At the HSE03 level, ε-InSe in No. 187 (ε_biax = -3% in the (0001) plane) shows a theoretical band gap of 1.47 eV. In the lab, unstrained InSe (P-6m2) shows a band gap of 1.31 eV (4 K, near-band-edge photoluminescence peak).
According to PBEsol, Mo6Cu7 in No. 166 (ε_biax = +3% in the (0001) plane) has a theoretical band gap of 0.00 eV.
At the PBE level, LaCo12B6 in R-3m shows a volume of 10.1 Å³/atom.
At the PBE level, simple cubic Sn shows a density of 6.718 g/cm³, a mean distance to the nearest neighbour of 3.084 Å, a lattice constant a of 3.084 Å and a mean distance from the Sn site to its 6 nearest neighbours of 3.084 Å. In experiments on Sn (A5, I41/amd), the density is 7.3 g/cm³ (298 K).
At the PBE level, tausonite (SrTiO3) (pressurized to 8 GPa) shows a lattice constant a of 3.885 Å, a density of 5.196 g/cm³, a mean distance to the nearest neighbour of 2.103 Å, a shortest distance from O to its first shell of neighbours of 1.943 Å, a longest distance from O to its first shell of neighbours of 1.943 Å and a change in volume of -4.209 %. Experimentally, SrTiO3 (Pm-3m) at ambient pressure has a density of 5.13 g/cm³ (specific gravity). Experimentally, SrTiO3 (perovskite, Pm-3m) at ambient pressure has a = 3.905 Å (298 K).
According to PBE, Ti2CuAl3 in No. 8 (ε_biax = +0.75% in the (010) plane) has a density of states within about 0.2 eV of the Fermi level of 0.755 states/eV per atom.
According to PET-MAD-S 1.6 (machine-learned potential), Sc2GaN3 in P-3m1 has a shear modulus (Hill average) of 122.3 GPa, a Young's modulus (Hill average) of 309.2 GPa, an elastic constant C11 of 433.3 GPa, an elastic constant C12 of 135.6 GPa, an elastic constant C13 of 100.3 GPa and an elastic constant C33 of 430.5 GPa.
At the PBEsol level, Ba2TiSnO6 in No. 225 (+2.4% equibiaxial strain in (001), other strain components zero) shows a theoretical band gap of 2.54 eV.
At the PBE level, ordered PtGe0.125Si0.875 in No. 6 (ε_biax = -1.2% in the (001) plane) shows a density of states within about 0.4 eV of the Fermi level of 0.256 states/eV per atom, an energy relative to the unstrained cell of 4.043 meV/atom and a mean in-plane stress, positive in tension of -3.237 GPa.
At the PBEsol level, 2H-CuInO2 in No. 194 (ε_[0001] = +1%, uniaxial) (remark: doubtful: the gap is so narrow that the bands may be inverted) shows a hole mass (harmonic mean over directions) of 2.708 m_e.
According to MACE-MPA-0 (machine-learned potential), beta-NaGaO2 has a volume of 13.8 Å³/atom. As measured, it has a volume of 13.12 Å³/atom (diffraction).
According to PBEsol, ordered PbGe0.5Si2.5 in No. 8 (in the unit cell of Sn2GeSi5) has a mean distance to the nearest neighbour of 2.434 Å and a mean distance from the Pb site to its 4 nearest neighbours of 2.655 Å.
According to PBEsol, MoCo3GeSi3 in No. 146 has a theoretical band gap of 0.00 eV.
At the PBEsol level, SrSn3 in No. 221 (in the unit cell of SrPb3) shows a bulk modulus of 30 GPa.
According to PBEsol, wolframite-type MgWO4 in No. 13 (ε_biax = +1.6% in the (100) plane) has an energy relative to the unstrained cell of 3.985 meV/atom and a mean in-plane stress, positive in tension of 3.878 GPa.
According to LDA, Co2MoVSb4 in No. 187 has an energy of formation of -0.06 eV/atom.